Computed values

Al2Cu (Immm) by MACE-MPA-0 (machine-learned potential) → volume 15 Å³ per atom; vs observed: Al2Cu (I4/mcm): volume 14.96 Å³/atom (diffraction)
ZrCl4 (P2/c) by LDA (remark: doubtful) → hole mass (harmonic mean over directions) 1.353 m_e